Simulation summary

* TaBaNO2 (P4/mmm, #123): MACE-MPA-0 (machine-learned potential) formation energy per atom -2.42 eV per atom
* CdZnSe2 (P3m1), (11-20) surface, 4.1 Å film: LDA CBM depth below vacuum 3.59 eV
* Cu2NiCo3 (C2/m, #12), (100) surface, 4.1 Å film: EAM (force field) E_surf 1.77 J/m²
* ordered W0.5Mo0.5Se2 (Pmma, #51), 2D sheet, 2 layers: r2SCAN CBM depth below vacuum 3.94 eV
* CoMn (Pm-3m), (110) surface, 6.0 Å film: PBE total magnetic moment per atom 1.95 μB/atom
* ordered Sn0.2Si0.8C (R3m, #160): PBE0 calculated maximum gap around the Fermi energy 2.565 eV, calculated energy gap between occupied and unoccupied states 2.565 eV
* hexagonal MoP, (11-20) surface, 6.4 Å film: rev-vdW-DF2 near-Fermi-level density of states (DOS, window half-width ≈ 0.2 eV) 0.755 states/eV per atom
* Hg2CdS3 (P3m1, #156), (11-20) surface, 8.3 Å film: PBEsol calculated energy gap 0.95 eV
* ordered MoSe1.75Te0.25 (P3m1, #156), neutral vacant Se site (Va_Se) (site 3 of 7), 36-atom cell, from the pure elements: PBE+D3(BJ) E_form 3.19 eV
* AlNb2C MAX phase, substitutional N on the C site (N_C), 1 in 8: PBE (remark: doubtful: it includes the strain energy of another functional's geometry) substitution energy E_sub -0.78 eV
* InTe (Fm-3m), (001) surface, 6.3 Å film: PBE average nearest-neighbour interatomic distance 3.045 Å, film thickness (nucleus to nucleus) 3.485 Å, shortest interatomic contact 3.045 Å
* CaN2, (100) film, about 9 Å thick: PBE calculated energy gap 0.00 eV
* AlIn2As3 (I-4m2, #119), (100) surface, 4.2 Å film: PBEsol calculated energy gap 1.50 eV
* SnTiSe4 (C2/m, #12): r2SCAN+rVV10 (remark: doubtful: it includes the strain energy of another functional's geometry) formation energy per atom -0.80 eV per atom
* BiBa2SbO4Cl2 (Amm2, #38): HSE06 calculated maximum gap around the Fermi energy 4.021 eV, calculated energy gap between occupied and unoccupied states 4.021 eV
* CdSb (Pbca), (001) surface, 8.7 Å film: PBEsol CBM depth below vacuum 3.82 eV
* ordered Cd0.25Zn0.75S (P3m1, #156), substitutional Ga on the Cd site (Ga_Cd), 1 in 4: PBE lattice parameter along the a axis 3.905 Å, length of lattice vector c 13.02 Å, average distance from the impurity site to the 4 nearest atoms 2.453 Å, relative change in volume per atom -0.298 %
* Si3Ge2Sn (P3m1, #156), (11-20) surface, 4.1 Å film, hydrogen-capped: RPBE CBM depth below vacuum 2.78 eV
* rammelsbergite (NiAs2) (Pnnm): LDA near-Fermi-level density of states (DOS, window half-width ≈ 0.4 eV) 0.373 states/eV per atom
* SnSi2Ge3 (P3m1, #156), substitutional In on the Sn site (In_Sn) (site 1 of 2), 1 in 8: r2SCAN lattice parameter along the a axis 4.033 Å, length of lattice vector c 20.16 Å, average distance from the impurity site to the 4 nearest atoms 2.567 Å, relative change in volume per atom -0.156 %
* delta-GaSe (P63mc, #186), 2D sheet, 1 layer: PBE+D4 E_vac − E_VBM 5.92 eV; vs measured: GaSe (P-6m2): ionisation energy = 5.4 eV (ultraviolet photoemission in ultrahigh vacuum)
* Ga2InSc3N6 (Cm, #8), substitutional Si on the In site (Si_In), 1 in 4: PBEsol substitution energy E_sub -1.06 eV
* FeNi (C2/m, #12), (100) surface, 4.1 Å film: MEAM (force field) E_surf 1.93 J/m²
* 3C-SiC (F-43m, #216), (110) surface, 12.4 Å film, hydrogen-capped: PBEsol+D3 CBM depth below vacuum 3.34 eV